compound	space group	case	functional	remark	result	observed
shandite Ni₃Sn₂S₂	-	substitutional titanium on the tin site (Ti_Sn) (8-fold site), sublattice concentration 1/8	PET-OMat-S (machine-learned potential)	-	substitution energy 0.0 eV	-
orthorhombic Ir₃Pt	Pmmn, no. 59	(001) surface plane, d_slab = 10.9 Å	DFT (PBE)	-	density of states within about 0.2 eV of the Fermi level 1.207 states/eV per atom	-
orthorhombic ordered AlP₀.₇₅As₀.₂₅	Amm2, no. 38	neutral aluminum-on-arsenic antisite defect (Al_As), 32-atom host supercell, chemical potentials taken from the elemental phases	DFT (PBE)	-	defect formation energy 3.8 eV	-
In2GaN3	P3m1	neutral N vacancy (site 2 of 6), 36-atom cell, from the pure elements	AM05	doubtful: it includes the strain energy of another functional's geometry	defect formation energy 1.4 eV	-
tetragonal rutile tin dioxide	-	-	PBE0@PBE	-	calculated widest gap near the Fermi level 3.449 eV; calculated gap between filled and empty levels 3.449 eV	band gap = 3.8 eV (rutile, powder, UV-vis-NIR diffuse reflectance)
Mg8SiGe3	Pm-3m	-	DFT-LDA	-	volume 21 Å³/atom	-
hexagonal ordered In₀.₅Ga₀.₅S	P6₃mc, no. 186	isolated sheet, 4 layers thick	r2SCAN+D4	doubtful	electron affinity 5.5 eV	-
orthorhombic CaZn₂Si₂	Imm2, no. 44	neutral silicon-site vacancy (V_Si) (4-fold site), 25-atom host supercell, chemical potentials taken from the elemental phases	PET-OMAD-S (machine-learned potential)	-	defect formation energy 0.5 eV	-